DFT results

trigonal SnMgCu2S4 (P-3m1) by CHGNet 0.3.0 (machine-learned potential) => cell volume per atom 23.0 A^3/atom
monoclinic Sn4AsF4Cl (Cm), at 6 GPa by rev-vdW-DF2 => cell volume per atom 17.9 A^3/atom
monoclinic Mn2K2O3 (P21/c), -2.25% biaxial strain in the (100) plane by PET-OMat-S (machine-learned potential) => cell volume per atom 16.7 A^3/atom
rhombohedral ordered RuGe0.25Si0.75 (R3) by vdW-DF-C09 => cell volume per atom 13.4 A^3/atom
Li2O (Fm-3m) by MS2 => cell volume per atom 8.2 A^3/atom [expt.: volume = 8.26 Å³/atom (diffraction)]
monoclinic AlGa4PSb4 (Cm) by PET-MAD-S 1.6 (machine-learned potential) => cell volume per atom 27.1 A^3/atom
PVS2Se2 (P3m1) by PBE+D3(BJ) => cell volume per atom 18.4 A^3/atom
Ba2CaTeO6 (Fm-3m), at 3 GPa by DFT (PBEsol) => cell volume per atom 14.4 A^3/atom
monoclinic Ni4Ti4GeSi3 (Pm) by MACE-MPA-0 (machine-learned potential) => cell volume per atom 13.5 A^3/atom
rock-salt NbC by rev-vdW-DF2 => cell volume per atom 11.3 A^3/atom [expt.: volume = 11.16 Å³/atom (diffraction)]
hexagonal Mn2SrBaO6 (P-6m2), spins ferromagnetic by DFT (PBEsol) => cell volume per atom 12.8 A^3/atom
orthorhombic ZrAs2 (Pnma) by DFT (PBE) => cell volume per atom 19.4 A^3/atom [expt.: volume = 18.87 Å³/atom (diffraction)]